First-principles data

[DFT (PBEsol)] NaY2AgSe4 [P2/m], -2% uniaxial strain along [010]: mean atomic volume = 23.7 A^3/atom
[DFT-LDA] B2 ScRh [Pm-3m]: mean atomic volume = 15.7 A^3/atom [observed: volume = 16.45 Å³/atom (diffraction)]
[DFT (r2SCAN)] orthorhombic YZrIr2Ga [F222, No. 22]: mean atomic volume = 19.7 A^3/atom
[DFT (PBEsol)] rhombohedral In2Ga2AlN5 [R3m, No. 160]: mean atomic volume = 12.8 A^3/atom
[BEEF-vdW] Ti3Ir2Ga3 [P-62m]: mean atomic volume = 16.1 A^3/atom
[DFT (PBEsol)] orthorhombic CdHgZn2Te4 [Amm2, No. 38]: mean atomic volume = 31.0 A^3/atom
[PET-OMAD-S (machine-learned potential)] orthorhombic Ge8SiC [Imm2, No. 44], -3.6% (001) biaxial strain: mean atomic volume = 19.1 A^3/atom
[rev-vdW-DF2] alpha-ZrNBr: mean atomic volume = 21.7 A^3/atom [observed: volume = 21.37 Å³/atom (diffraction)]
[PET-OMat-S (machine-learned potential)] tetragonal Zn5Ga2S8 [I-4m2, No. 119]: mean atomic volume = 20.8 A^3/atom
[hybrid DFT (HSE06)] monoclinic GaAl3P2Sb2 [Cm, No. 8]: mean atomic volume = 24.5 A^3/atom
[PET-OMat-S (machine-learned potential)] monoclinic Ca4PI5 [C2/m, No. 12]: mean atomic volume = 36.8 A^3/atom
[DFT (PBEsol)] NiAs-type IrSn, +1% (11-20) biaxial strain: mean atomic volume = 19.3 A^3/atom [observed: unstrained IrSn (P63/mmc): volume = 19.05 Å³/atom (diffraction)]
[DFT (r2SCAN)] orthorhombic Bi2WO6 [Aea2, No. 41], uniaxial strain ε = -2.25% along [010]: mean atomic volume = 13.8 A^3/atom [observed: unstrained Bi2WO6 (Pca21): volume = 13.55 Å³/atom (diffraction)]
[r2SCAN+D3(BJ)] monoclinic Ba2Ga2O5 [C2/m, No. 12]: mean atomic volume = 14.8 A^3/atom
[DFT (PBEsol)] tetragonal Mo2Rh [I4/mmm, No. 139]: mean atomic volume = 14.7 A^3/atom
[HSEsol] cubic Ca2AuPd [Fm-3m, No. 225]: mean atomic volume = 22.4 A^3/atom
[hybrid DFT (HSE06)] Ca2Al2O5 [Ima2]: mean atomic volume = 11.3 A^3/atom
[DFT (r2SCAN)] monoclinic Al5N2AsSb2 [Cm, No. 8]: mean atomic volume = 18.6 A^3/atom
[AM05] h-TiAl2: mean atomic volume = 15.6 A^3/atom [observed: volume = 16.09 Å³/atom (diffraction)]
[hybrid DFT (HSE06)] LaPd4Zn [Cmmm], -4.5% biaxial strain in the (100) plane: mean atomic volume = 17.5 A^3/atom
[vdW-DF-cx] TaMn2 [I4/mmm]: mean atomic volume = 13.0 A^3/atom [observed: TaMn2 (P63/mmc): volume = 13.26 Å³/atom (diffraction)]
[DFT (PBEsol)] tetragonal Hf3TaNb2Au2 [I4mm, No. 107]: mean atomic volume = 18.6 A^3/atom
[hybrid DFT (HSE06)] triclinic Re2As3P5 [P1, No. 1]: mean atomic volume = 17.0 A^3/atom
[DFT (PBEsol)] cubic LiTaOsSi [F-43m, No. 216]: mean atomic volume = 13.6 A^3/atom